At the PET-OMat-S (machine-learned potential) level, monoclinic GeHf2N4 (#11) (remark: without LO-TO splitting) shows a highest-frequency Γ mode without LO–TO splitting of 849 cm-1. According to optB88-vdW, TaN (P63/mmc) (-1.5% biaxial strain in the (0001) plane) (remark: without LO-TO splitting) has a highest-frequency Γ mode without LO–TO splitting of 552 cm-1. At the vdW-DF2 level, CdZnSSe (P3m1) (remark: without LO-TO splitting) shows a highest-frequency Γ mode without LO–TO splitting of 265 cm-1. At the PET-MAD-S 1.6+D3(BJ) (machine-learned potential) level, bromargyrite (silver monobromide) (+1% biaxial strain in the (111) plane) (remark: without LO-TO splitting) shows a highest-frequency Γ mode without LO–TO splitting of 87 cm-1. Experimentally, unstrained AgBr (Fm-3m) has a highest zone-centre phonon of 79 cm⁻¹ (290 K, far-infrared reflection).